First-principles data

Calculations on Ba2HfTe2S2 (I4/mmm) with r2SCAN+rVV10 and r2SCAN yield a dimensionless Fröhlich coupling strength for electrons of 1.30, a polaron binding energy E_pol (electron) of 33 meV, an effective mass of the electron polaron of 0.45 m_0, a Fröhlich electron-phonon coupling parameter for holes of 1.31, an E_bind of the hole polaron of 35 meV and an effective mass of the hole polaron of 0.46 m_0. With DFT (r2SCAN), we obtain for MgSiO3 post-perovskite (Cmcm) a mean atomic volume of 8 A^3/atom. Measurements on MgSiO3 (Pbca) find a volume of 10.39 Å³/atom (diffraction). With DFT (r2SCAN), we obtain for CaFeAsF (P4/nmm) an rms vibrational amplitude of calcium along a single axis at T = 298 K of 0.093 Å, an rms vibrational amplitude of iron along a single axis at T = 298 K of 0.086 Å, an rms vibrational amplitude of arsenic along a single axis at T = 298 K of 0.085 Å and an rms vibrational amplitude of fluorine along a single axis at T = 298 K of 0.097 Å. Calculations on hole carriers in Sr3Ga2O6 (I4/mmm) with r2SCAN+SOC yield a thermopower S with 1e+18 carriers/cm³ at room temperature of 556 μV/K, a thermopower S with 1e+19 carriers/cm³ at room temperature of 358 μV/K, a thermopower S with 1e+20 carriers/cm³ at room temperature of 166 μV/K and a thermopower S with 1e+21 carriers/cm³ at room temperature of 58 μV/K. With HSE06+SOC, we obtain for electrons in K2Al2O3F2 (C2/m) a thermopower S with 1e+18 carriers/cm³ at room temperature of -404 μV/K, a thermopower S with 1e+19 carriers/cm³ at room temperature of -213 μV/K and a thermopower S with 1e+20 carriers/cm³ at room temperature of -68 μV/K. Calculations on europium iron arsenide (I4/mmm) with DFT (r2SCAN) yield a 298 K rms displacement ⟨u_c²⟩^(1/2) of europium atoms of 0.126 Å, an rms thermal displacement of Eu atoms normal to the c axis at 298 K of 0.100 Å, a 298 K rms displacement ⟨u_c²⟩^(1/2) of iron atoms of 0.108 Å, an rms thermal displacement of Fe atoms normal to the c axis at 298 K of 0.091 Å, a 298 K rms displacement ⟨u_c²⟩^(1/2) of arsenic atoms of 0.101 Å and an rms thermal displacement of As atoms normal to the c axis at 298 K of 0.093 Å. With r2SCAN+SOC, we obtain for n-type carriers in Sr2SnSbP (P21/m) (remark: The undoped crystal's own electrons and holes change the coefficient by 10 μV/K or more up to 10¹⁸ per cm³ at 900 K, and the second set's often at heavier doping and lower temperature too. Those values hang on the gap, and on giving electrons and holes the same relaxation time. r2SCAN usually makes a gap too narrow. HSE06 gives these bands a gap of 0.83 eV) a thermopower S with 1e+18 carriers/cm³ at 600 K of -429 μV/K, a thermopower S with 1e+19 carriers/cm³ at 600 K of -242 μV/K, a thermopower S with 1e+20 carriers/cm³ at 600 K of -104 μV/K and a thermopower S with 1e+21 carriers/cm³ at 600 K of -78 μV/K. With r2SCAN+U, we obtain for K2VBr2F4 (Fmmm) a mean K on-site force constant of 34 N/m, a mean V on-site force constant of 436 N/m, a mean Br on-site force constant of 60 N/m and a mean F on-site force constant of 116 N/m.